Computed values

compound & space group & system & functional & result & experimental value \\
\hline
tetragonal SrHfN2 & I4_1/amd & - & DFT-HSE06 & calculated E_g 0.86 eV & - \\
La5Re2O12 & C2/m & - & DFT-r2SCAN & calculated density 7.14 g/cm^3; formation energy with respect to competing phases 44 meV/atom; cohesive energy (E_coh) 6.70 eV per atom & - \\
layered α-LiAlO2 & - & - & DFT-HSE06 & calculated E_g 8.43 eV & - \\
orthorhombic NH4VCl3 & C222_1 & - & r²SCAN+rVV10 & cell volume per atom 13.2 Å3/atom & - \\
monoclinic Bi2CuO4Br & C2/m & no spin & r²SCAN+rVV10 & cell volume per atom 16.4 Å3/atom & - \\
RbCuCl2F & C2/c & - & DFT-r2SCAN & transport spin polarization for the optimal current direction 0.0 %; largest altermagnetic splitting between spin-up and spin-down bands 0.00 eV; average AM spin splitting 0.000 eV; altermagnetic (AM) stabilisation energy ΔE = min(E_non-AM) − min(E_AM) -4.2 meV per magnetic atom & - \\
triclinic AgTaCl7 & P1 & - & r²SCAN+rVV10 & magnetic moment per atom 0.00 μB per atom & - \\
rhombohedral MoS2 & - & - & DFT-HSE06 & calculated E_g 1.43 eV & - \\
monoclinic BaB2O4 & P2_1/c & - & DFT-r2SCAN & cell volume per atom 11.2 Å3/atom & BaB2O4 (R3c): volume = 13.87 Å³/atom (298 K, diffraction) \\
LiF·2H2O & I-42d & - & r²SCAN+rVV10 & E_f -1.56 eV per atom & - \\
trigonal EuAlTeO6 & P312 & - & DFT-r2SCAN & E_f -2.39 eV per atom & - \\
triclinic AgCoCl4 & P-1 & - & r²SCAN+rVV10 & E_f -0.83 eV per atom & - \\
monoclinic Bi2MnO3F3 & Pc & - & r²SCAN+rVV10 & cell volume per atom 13.3 Å3/atom & - \\
monoclinic Ca2H(BH4)3 & Pm & - & DFT-r2SCAN & calculated density 1.21 g/cm^3; formation energy with respect to competing phases 58 meV/atom; cohesive energy (E_coh) 3.32 eV per atom & - \\
rhombohedral Mg4P2Te & R-3m & - & r²SCAN+rVV10 & E_f -0.84 eV per atom & - \\
hexagonal ScNiPb & P-62m & - & DFT-r2SCAN & E_f -0.42 eV per atom & - \\
LaPdAl4 & Pmma & - & DFT-r2SCAN & E_f -0.57 eV per atom & - \\
orthorhombic VOBr & Pmmn & - & r²SCAN+rVV10 & cell volume per atom 17.9 Å3/atom & volume = 17.92 Å³/atom (diffraction) \\
Mn2SiS4 olivine & - & - & DFT-r2SCAN & site magnetic moment (max.) 4.34 μ_B; saturation magnetic polarisation J_s 0.00 T; energy of the lowest non-ferromagnetic order relative to the ferromagnetic state -65 meV per magnetic atom & - \\
Si3O5(OH)2 & C2 & - & DFT-r2SCAN & E_f -2.50 eV per atom & - \\
monoclinic Na2Mn3(AsO4)3 & C2/c & - & r²SCAN+U & cell volume per atom 12.2 Å3/atom & - \\
cubic BeTe & Pm-3n & - & DFT-r2SCAN & cell volume per atom 28.4 Å3/atom & - \\
trigonal VTcCl6 & P31m & - & r²SCAN+U & calculated density 2.89 g/cm^3; formation energy with respect to competing phases -41 meV/atom & - \\
Sr2NiOsO6 & Fm-3m & - & DFT-r2SCAN & cell volume per atom 12.1 Å3/atom & - \\